First-principles data

SrCu6F8 (R-3, no. 148) / r²SCAN / enthalpy of formation: -1.75 eV per atom
C2H16Ga9N (P21, no. 4) / rVV10 / minimum optical phonon frequency ω_min at the Γ point (imaginary modes negative): 21.46 1/cm
B5P2Bi2Sb (R3m, no. 160), (11-20) in-plane biaxial strain of -3.6% / PET-OMat-S (machine-learned potential) / strain energy per atom: 34.83 meV atom⁻¹ / average of the two in-plane principal stresses (tension taken as positive): -9.687 GPa
Pd2AuTe6 (P-31m, no. 162) / r²SCAN / volume per atom: 25.4 Å³/atom
C8H6N2S6 (P21/c, no. 14), pressure: 0.5 GPa / PET-OMat-S+D3(BJ) (machine-learned potential) / volume per atom: 12.5 Å³/atom; vs measured: C8H6N2S6 (P21/c) at ambient pressure: volume 13.60 Å³/atom (150 K, diffraction)
LiCuN (Pmn21, no. 31) / LDA (remark: doubtful: it includes the strain energy of another functional's geometry) / enthalpy of formation: -0.12 eV per atom
Hf2Mg2C (R-3m, no. 166) / PBEsol (remark: doubtful: the cell is unstable against strain in DFT) / elastic tensor component C11: 147.4 GPa / elastic tensor component C12: 86.35 GPa / elastic tensor component C13: 22.94 GPa / elastic tensor component C33: 151.8 GPa / elastic tensor component C44: -288.4 GPa
MnCo2Ni5 (Cmmm, no. 65) / LDA (VWN) / net spin moment: 1.08 μB/atom
C6Al2Cl10N2S4 (P-1, no. 2), pressure: 6 GPa / HISS / electron band mass: 1.60 m_e
Y6ScInN8 (P2/m, no. 10), (100) in-plane biaxial strain of -1% / r²SCAN / strain energy per atom: 3.428 meV atom⁻¹ / average of the two in-plane principal stresses (tension taken as positive): -3.786 GPa
Sc4Ir2Tl (R-3m) / HSE06 / calculated electronic band gap: 0.00 eV
Tm3PbSi (Pm-3m) / PBEsol / ρ: 8.120 g cm⁻³ / ⟨d_NN⟩: 2.888 Å / lattice constant a: 5.334 Å / Si-site bond length averaged over the 6 nearest neighbours: 2.667 Å